Crystal & Symmetry & Theory & Shear modulus [GPa] & Young modulus [GPa] & lab value \\
\hline
CaSiF6 & R-3 & r2SCAN & 20 & 38 & - \\
AgGaGeSe4 & I-4 & r2SCAN+rVV10 & 20 & 50 & - \\
monoclinic Sc2PtGe & No. 11 & r2SCAN & 57 & 145 & - \\
cubic W3Mo & No. 225 & r2SCAN+rVV10 & 153 & 395 & - \\
ScRhSb & F-43m & r2SCAN & 48 & 126 & - \\
tetragonal In31CrO32 & No. 107 & r2SCAN & 28 & 77 & - \\
Ta7NbW4 & Immm & r2SCAN+rVV10 & 71 & 194 & - \\
hexagonal LaNi4Ga6 & No. 187 & r2SCAN & 54 & 141 & - \\
monoclinic CsBi4Se7 & No. 12 & r2SCAN+rVV10 & 14 & 35 & - \\
cubic La12Ni6Cd & No. 204 & r2SCAN & 14 & 37 & - \\
tetragonal NaSrHg & No. 139 & r2SCAN+rVV10 & 11 & 28 & - \\
monoclinic Pt15GeB16 & No. 8 & r2SCAN & 62 & 168 & - \\
La3Tl & Pm-3m & r2SCAN & 22 & 55 & - \\
rhombohedral Mg5Ta3N8 & No. 166 & PBEsol & 151 & 365 & - \\
Ba3Au3Zn2 & Cmcm & r2SCAN & 11 & 30 & - \\
orthorhombic Dy3Co6Sn5 & No. 71 & r2SCAN+rVV10 & 59 & 149 & - \\
monoclinic CrAl31Bi16Sb16 & No. 5 & r2SCAN+rVV10 & 25 & 65 & - \\
AlB2-type scandium diboride & - & r2SCAN & 204 & 455 & Young's modulus 480 GPa (experiment quoted from Levchenko et al.) \\
ScSnO2 & R-3m & r2SCAN+rVV10 & 58 & 151 & - \\
cubic BaPdGa & No. 198 & r2SCAN & 9 & 26 & - \\
LaMn3Fe4O12 & Im-3 & r2SCAN+U & 101 & 260 & - \\
tetragonal Ba5Bi3O & No. 140 & r2SCAN & 19 & 46 & - \\
B1 lanthanum antimonide & - & r2SCAN & 33 & 82 & - \\
half-Heusler hafnium nickel tin & - & r2SCAN+rVV10 & 89 & 220 & shear modulus 65.9 GPa (half-Heusler, isotropic polycrystal, printed as c44, RUS), Young's modulus 161.1 GPa (half-Heusler, polycrystal, hot-pressed, RUS) \\
TaPd & P4/nmm & PBEsol & 75 & 202 & - \\
orthorhombic SrCaTi2O6 & No. 63 & r2SCAN & 110 & 276 & - \\
Nb3Mo2Ru & P4/mmm & r2SCAN & 74 & 201 & - \\
tetragonal Mg2SeS & No. 122 & r2SCAN+rVV10 & 19 & 51 & - \\
orthorhombic LiGe2N3 & No. 36 & r2SCAN & 95 & 230 & - \\
tetragonal zircon bismuth vanadate & No. 141 & r2SCAN+rVV10 & 37 & 102 & - \\
monoclinic La6Ge2AsTe3 & No. 12 & r2SCAN+rVV10 & 36 & 90 & - \\
tetragonal nickel selenide (NiSe) & No. 84 & r2SCAN+rVV10 & 26 & 72 & - \\